Computed values

| Compound | Symmetry | System | Functional | Remark | V/N [A^3/atom] | experiment |
|---|---|---|---|---|---|---|
| As2AlNP2 | P3m1 | - | MACE-MPA-0 (machine-learned potential) | doubtful: it relaxed to a cell whose proportions differ from the given one's by over 8% | 21.3 | - |
| C15 Laves phase BaPd2 | - | - | MACE-MPA-0 (machine-learned potential) | - | 22.6 | - |
| ZnO | P4/nmm, no. 129 | - | rVV10 | - | 13.8 | ZnO (P63mc): volume = 11.90 Å³/atom (298 K, diffraction) |
| Cd4S3Se | P3m1, no. 156 | -1.5% biaxial strain in the (0001) plane | PBE+D3(BJ) | - | 25.4 | - |
| Cu3Au-type HfRh3 | - | at 15 GPa | rSCAN | - | 14.1 | HfRh3 (Pm-3m) at ambient pressure: volume = 14.96 Å³/atom (diffraction) |
| Ba2ZrTiO6 | P4/mmm, no. 123 | +2% uniaxial strain along [110] | WC | - | 13.9 | - |
| alpha-Fe | - | - | DFT (r2SCAN) | - | 11.8 | volume = 11.77 Å³/atom (300 K, diffraction) |
| SiGe3O8 | Immm, no. 71 | - | rigid-ion Morse (force field) | - | 9.1 | - |
| B2 ZrRu | Pm-3m | - | rSCAN | - | 17.3 | volume = 17.16 Å³/atom (diffraction) |
| HfTaNbN3 | Imm2 | +2.4% uniaxial strain along [001] | PET-OMat-S (machine-learned potential) | - | 11.3 | - |
| ZrTa3Si8 | Cm | - | DFT-PBEsol | - | 15.1 | - |
| WMo2ReS8 | Pmm2, no. 25 | - | PBE+D3(BJ) | - | 17.2 | - |
| GdIr3 | R-3m, no. 166 | - | SCAN | - | 17.0 | - |
| WReSTe3 | P3m1, no. 156 | - | optB88-vdW | - | 24.9 | - |
| Se | R-3 | - | r2SCAN+D3(BJ) | - | 27.3 | volume = 27.51 Å³/atom (diffraction) |
| DyTlVO4 | P4/nmm, no. 129 | - | PBE+U | - | 15.0 | - |
| La3Si2 | P4/mbm, no. 127 | - | PET-OMat-S (machine-learned potential) | - | 28.0 | - |
| Co2AgCu | P-6m2 | - | WC | - | 12.5 | - |
| Si4Ge3C | P-43m, no. 215 | -0.5% uniaxial strain along [111] | PET-OMAD-S (machine-learned potential) | - | 17.9 | - |
| CdSiN2 | R3m, no. 160 | - | DFT (r2SCAN) | - | 12.2 | - |
| InN | P63/mmc, no. 194 | - | PET-OMat-S (machine-learned potential) | - | 13.5 | InN (P63mc): volume = 15.39 Å³/atom (diffraction) |
| HfZr4N5 | I4/m, no. 87 | +3.6% biaxial strain in the (100) plane | revPBE | - | 12.9 | - |
| In8P3As5 | Pm | Pm order with 50% unlike pairs | DFT (r2SCAN) | - | 27.4 | - |
| zinc-blende AlP | F-43m | -2% biaxial strain in the (110) plane | GFN1-xTB (tight binding) | - | 20.9 | - |